Calculated properties

We ran GLLB-SC on CdCl2 (R-3m) (on the r2SCAN+rVV10 structure) and found that its computed min. direct gap is 6.16 eV. When CdCl2 (R-3m) is measured, the band gap is 6.4 eV (single crystal, near-normal-incidence reflectance).
When Yb₂Ni₁₂P₇ (No. 174) is calculated with RPBE, the mean atomic volume is 12.7 A^3/atom. Experimentally, it has a volume of 12.36 Å³/atom (diffraction).
When CuInTe₂ (copper indium ditelluride) (No. 122) (geometry optimized at the r²SCAN+rVV10 level) is calculated with PBE0, the computed band gap is 1.60 eV. In experiments on CuInTe2 (I-42d), the band gap is 1.01 eV (chalcopyrite).
When LuCo3 (R-3m) is calculated with r2SCAN+D3, the mean atomic volume is 13.8 A^3/atom.
When Pb3(B3O7)(NO3) (Pnma) (on the r2SCAN structure) is calculated with B3LYP, the computed band gap is 4.82 eV.
When TlTaS₃ (No. 62) is calculated with vdW-DF-cx, the mean atomic volume is 22.5 A^3/atom. As measured, it has a volume of 22.97 Å³/atom (diffraction).
When Cs₂SnP₂Se₆ (No. 14) (geometry optimized at the r²SCAN+rVV10 level) is calculated with r2SCAN0, the computed band gap is 3.60 eV. Measurements on it find a band gap of 2.06 eV (monoclinic).
We ran HSE06+D3 on Heusler Ru₂HfSn (No. 225) and found that its computed min. direct gap is 0.42 eV.
When CoP₂ (cobalt diphosphide) (No. 14) is calculated with LAK, the formation energy from the elements is -0.28 eV atom⁻¹.
We ran DFT (LDA) on Mn₅Si₃O₁₂ (No. 230) and found that its magnetization M is 0.00 μ_B/atom.
We ran PBE+D3 on α-dirhodium trioxide and found that its formation energy from the elements is -0.67 eV atom⁻¹. As measured, Rh2O3 (phase not stated) has a formation enthalpy of -383 kJ/mol (298 K).
We ran HISS on SbSBr (Pnma) (on the r2SCAN+rVV10 structure) and found that its computed band gap is 2.68 eV. As measured, it has a band gap of 2.2 eV (single crystal, photoconductivity spectrum).
We ran r2SCAN with independent particles and HSE06's gap, where absorption reaches 1 per μm on wolframite-type magnesium wolframate (r2SCAN-optimized structure) (remark: by direct transitions alone, 0.08 eV above the indirect gap) and found that its computed optical gap is 4.95 eV. Measurements on MgWO4 (P2/c) find a band gap of 4.06 eV (wolframite, direct, optical absorption).
When hexagonal InGaO₃ (No. 194) is calculated with r2SCANh, the computed band gap is 3.16 eV. In the lab, InGaO3 (β-Ga2O3 type, C2/m) shows a band gap of 3.3 eV (approximate).
When Ba₂Cu₃O₄Cl₂ (No. 139) is calculated with vdW-DF3-opt2, the v_L is 4.21 km s⁻¹, the shear sound velocity is 2.19 km s⁻¹ and the Debye temperature is 254 K.
When AuIn2 (Fm-3m) is calculated with revTPSS, the second-order elastic constant C33 is 95.6 GPa, the second-order elastic constant C44 is 24.4 GPa and the second-order elastic constant C66 is 24.4 GPa.